DFT results

Task: estimate the r²SCAN+U result for Cr5O9 (space group C2/c).
Answer: shear modulus 117 GPa and Young's modulus 298 GPa

Task: estimate the r2SCAN result for double perovskite barium indium niobate.
Answer: shear modulus 87 GPa and Young's modulus 221 GPa

Task: estimate the PBEsol result for MgV₂B₆ (space group P6₃/mmc, no. 194).
Answer: shear modulus 240 GPa and Young's modulus 544 GPa

Task: estimate the r2SCAN result for Na₃GaAs₂ (space group Ibam, no. 72).
Answer: shear modulus 12 GPa and Young's modulus 30 GPa

Task: estimate the r2SCAN result for TaNiB (space group Pmmn, no. 59).
Answer: shear modulus 162 GPa and Young's modulus 409 GPa

Task: estimate the r2SCAN result for zirconium titanate (space group Cmmm, no. 65).
Answer: shear modulus 108 GPa and Young's modulus 278 GPa
Experiment gives ZrTiO4 (alloy, Pbcn) a Young's modulus of 161 GPa (impulse excitation on ceramics of several porosities).

Task: estimate the r2SCAN result for L21 Ni₂NbSn.
Answer: shear modulus 47 GPa and Young's modulus 129 GPa

Task: estimate the r²SCAN+rVV10 result for KInSn₄S₁₀ (space group C2/m, no. 12).
Answer: shear modulus 19 GPa and Young's modulus 48 GPa